Calculated properties

Crystal; Space group; System; Theory; Remark; Calculated band gap [eV]; expt.
Ge24 Mo1 Na1 Sn6 Te32; Cm, No. 8; -; HSE; -; 0.40; -
tetragonal InTe; I4/mcm; -; r2SCAN+rVV10; -; 0.00; band gap = 0.4 eV (tetragonal TlSe-type, 77 K, scanning tunnelling spectroscopy)
Ge1 Mg1 O6 Y2; R3, No. 146; -; HSE; -; 6.52; -
Bi1 Li1 Se1 Sr2; P6_3/mmc, No. 194; -; DD-r2SCANH with spin-orbit coupling; -; 1.25; -
Mo2 O8 Zr1; P-31c, No. 163; start: r²SCAN; GW (G₀W₀@r2SCAN); -; 5.18; -
ordered Bi2Se1.5S1.5; Pmc2_1, No. 26; -; DD-RSH-CAM with spin-orbit coupling; -; 1.12; -
pyrochlore Lu2Ti2O7; -; -; HSE; -; 4.32; -
Ag2 Cd1 S1 Se3 Si1; Cm, No. 8; -; HSEsol; -; 1.44; -
α-SnS; Pnma; -; HSE; -; 1.16; band gap = 1.1 eV (orthorhombic, approximate)
Se4 Sn3 Sr1; Pm, No. 6; -; HSE; -; 0.89; -
Au1 Bi2 Pt2 Te4; Pbca, No. 61; -; r2SCAN+D4; -; 0.00; -
Hf1 N2 Ra1; Cmce, No. 64; -; HSE; -; 1.74; -
Mg4SnAs4; P-43m; -; r2SCAN+rVV10; -; 0.00; -
Al4 Ni5 Se12; P2/m, No. 10; -; r2SCAN+rVV10; -; 0.00; -
Al1 Ba1 O6 Sr1 Ta1; P6_3/mmc, No. 194; -; an optimally tuned hybrid with spin-orbit coupling; -; 4.78; -
Hf1 O6 Sn2; P4_2/mnm, No. 136; -; evGW0; -; 4.88; -
alpha-Ti3SiC2; -; -; r²SCAN; -; 0.00; band gap = 0 eV (a metal, no gap)
double perovskite Ba2CdTeO6; -; -; r²SCAN; -; 1.86; Ba2CdTeO6 (I4/m): band gap = 3.3 eV (powder, diffuse reflectance)
rhombohedral NiSe; -; -; r²SCAN; -; 0.00; -
Be1 Hf1 Mn1 O4; Pnma, No. 62; -; r2SCAN+U; -; 3.38; -
Mo2 Nb2 O14 W1; Cm, No. 8; -; r2SCAN+rVV10; -; 2.13; -
Cs1 Rb1 Si1 Te3; P2/m, No. 10; -; r2SCAN+rVV10; -; 1.19; -
Zn23Be2S24; Cm; -; HSE; -; 3.07; -
Ga1 Nb3 O13 Ti2; P2/m, No. 10; -; r²SCAN; -; 2.60; -
Na1 Pr1 Te2; I4_1/amd, No. 141; -; r2SCAN+rVV10; 4f levels left out; 1.27; -
Al1 Cs3 P2; C2/m, No. 12; -; HSE; -; 1.88; -
ordered Ge0.125Si0.875C; P6_3mc, No. 186; -; HSE06+D3; -; 3.09; -
CsRbAg2PdTe3; Cmce; -; r2SCAN+rVV10; -; 0.00; -
Na5 Sb1 Se8 W1; C2, No. 5; -; HSE; -; 1.96; -
Br8 Li2 Sn3; C2/m, No. 12; -; HSEsol; -; 3.01; -
K1 Sc1 Se2; R-3m, No. 166; -; HSE; -; 2.33; -
O4 S1 Si1 Y2; Pbcm, No. 57; -; HSE; -; 3.70; -